Q: What does GGA-PBE give for wurtzite copper(I) chloride?
A: The lattice parameter a is 3.819 Å, the c is 6.324 Å, the volumetric mass density is 4.115 g/cc, the nearest-neighbor distance averaged over all atoms is 2.333 Å, the shortest bond length from Cu to its first coordination sphere is 2.333 Å and the maximum distance from Cu to its first-shell neighbors is 2.356 Å.
When it is measured, a = 3.91, c = 6.42 Å (high-temperature form, above 412 C). When CuCl (F-43m) is measured, the density is 4.1 g/cm³.

Q: What does GGA-PBE give for Hf₂Zr₂NbN₅ (space group I4/mmm, No. 139) (P = 5 GPa)?
A: The lattice parameter a is 3.184 Å, the c is 22.64 Å, the volumetric mass density is 10.16 g/cc, the nearest-neighbor distance averaged over all atoms is 2.233 Å, the shortest bond length from Nb to its first coordination sphere is 2.251 Å and the maximum distance from Nb to its first-shell neighbors is 2.261 Å.

Q: What does GGA-PBE give for ordered Si₀.₅Ge₀.₂₅Sn₀.₂₅ (space group Pmm2, No. 25) (-2.4% isotropic strain within the (001) plane)?
A: The lattice parameter a is 3.997 Å, the unit cell dimension b is 4.023 Å, the c is 5.967 Å, the volumetric mass density is 4.284 g/cc, the nearest-neighbor distance averaged over all atoms is 2.447 Å and the shortest bond length from Ge to its first coordination sphere is 2.433 Å.

Q: What does GGA-PBE give for Nb2SiC (space group P4/mmm) (+1% biaxial strain in the (001) plane)?
A: The lattice parameter a is 3.454 Å, the c is 4.830 Å, the volumetric mass density is 6.508 g/cc, the nearest-neighbor distance averaged over all atoms is 2.415 Å, the shortest bond length from Nb to its first coordination sphere is 2.415 Å and the maximum distance from Nb to its first-shell neighbors is 2.443 Å.

Q: What does DFT-LDA give for BaCaHfTiO₆ (space group I-4, No. 82) (P = 2.5 GPa)?
A: The lattice parameter a is 5.524 Å, the c is 8.012 Å, the volumetric mass density is 6.788 g/cc, the nearest-neighbor distance averaged over all atoms is 2.079 Å, the shortest bond length from Ti to its first coordination sphere is 1.946 Å and the maximum distance from Ti to its first-shell neighbors is 1.957 Å.

Q: What does GGA-PBEsol give for MgNiO2 (space group R-3m)?
A: The lattice parameter a is 2.980 Å, the c is 14.19 Å, the volumetric mass density is 5.248 g/cc and the nearest-neighbor distance averaged over all atoms is 2.088 Å.

Q: What does GGA-PBE give for WMoCo₂Al₄ (space group Pmm2, No. 25) (-0.5% isotropic strain within the (001) plane) (remark: not the ground state)?
A: The lattice parameter a is 3.491 Å, the unit cell dimension b is 3.839 Å, the c is 8.273 Å, the volumetric mass density is 7.571 g/cc, the nearest-neighbor distance averaged over all atoms is 2.585 Å and the shortest bond length from Co to its first coordination sphere is 2.569 Å.

Q: What does GGA-PBEsol give for L21 FeCo₂Ge?
A: The lattice parameter a is 5.648 Å, the volumetric mass density is 9.082 g/cc and the nearest-neighbor distance averaged over all atoms is 2.446 Å.
In experiments on it, a = 5.751 Å (polycrystal, XRD).

Q: What does GGA-PBEsol give for Mg₂AgCd (space group Fm-3m, No. 225) (under uniaxial strain of -1% in the [111] direction)?
A: The lattice parameter a is 6.691 Å, the volumetric mass density is 5.962 g/cc, the nearest-neighbor distance averaged over all atoms is 2.873 Å, the shortest bond length from Cd to its first coordination sphere is 2.878 Å, the maximum distance from Cd to its first-shell neighbors is 2.904 Å and the average strain perpendicular to the loading direction is 0.188 %.

Task: estimate the GGA-PBE result for ordered Sn₀.₅Ge₂.₅N₄ (space group F-43m, No. 216).
Answer: lattice parameter a 8.466 Å, volumetric mass density 6.502 g/cc, nearest-neighbor distance averaged over all atoms 1.986 Å, shortest bond length from Sn to its first coordination sphere 2.038 Å and maximum distance from Sn to its first-shell neighbors 2.038 Å

Task: estimate the GGA-PBEsol result for ordered Hf₀.₄Zr₀.₆O₂ (space group C2/m, No. 12).
Answer: lattice parameter a 11.29 Å, unit cell dimension b 5.048 Å, c 7.982 Å, volumetric mass density 8.164 g/cc, nearest-neighbor distance averaged over all atoms 2.178 Å and lattice parameter β (conventional cell) 135.0 deg

Q: What does r2SCAN meta-GGA give for ordered W₀.₇₅Mo₀.₂₅O₃ (space group P4/mmm, No. 123) (-2.4% isotropic strain within the (110) plane)?
A: The lattice parameter a is 7.592 Å, the c is 3.713 Å, the volumetric mass density is 6.520 g/cc, the nearest-neighbor distance averaged over all atoms is 1.876 Å, the shortest bond length from W to its first coordination sphere is 1.857 Å and the maximum distance from W to its first-shell neighbors is 1.903 Å.

Q: What does GGA-PBE give for Hf5SiN8 (space group I-4) (at 2 GPa)?
A: The lattice parameter a is 7.397 Å, the c is 6.612 Å, the volumetric mass density is 9.480 g/cc, the nearest-neighbor distance averaged over all atoms is 1.930 Å, the shortest bond length from N to its first coordination sphere is 1.790 Å and the maximum distance from N to its first-shell neighbors is 2.147 Å.

Task: estimate the GGA-PBEsol result for HgSiBi₂ (space group P3m1, No. 156).
Answer: lattice parameter a 4.553 Å, c 7.543 Å, volumetric mass density 7.930 g/cc and nearest-neighbor distance averaged over all atoms 2.735 Å

Task: estimate the GGA-PBEsol result for open-framework Si (Si24) (space group Cmcm) (+1.5% biaxial strain in the (100) plane).
Answer: lattice parameter a 3.799 Å, unit cell dimension b 10.85 Å, c 12.85 Å, volumetric mass density 2.113 g/cc, nearest-neighbor distance averaged over all atoms 2.360 Å and shortest bond length from Si to its first coordination sphere 2.358 Å
As measured, Si (Cmcm) has a = 3.815, b = 10.684, c = 12.628 Å (single crystal, 100 K, single-crystal X-ray diffraction, on the paper's own axes). As measured, unstrained Si (Si24, Cmcm) has a density of 2.163 g/cm³.

Q: What does GGA-PBEsol give for octalithium plumbate (space group R-3, No. 148) (under uniaxial strain of -0.8% in the [0001] direction)?
A: The lattice parameter a is 5.545 Å, the c is 15.52 Å, the volumetric mass density is 4.324 g/cc, the nearest-neighbor distance averaged over all atoms is 1.929 Å, the shortest bond length from O to its first coordination sphere is 1.875 Å and the maximum distance from O to its first-shell neighbors is 2.196 Å.
Experimentally, unstrained Li8PbO6 (R-3) has a = 5.543, c = 15.63 Å (diffraction).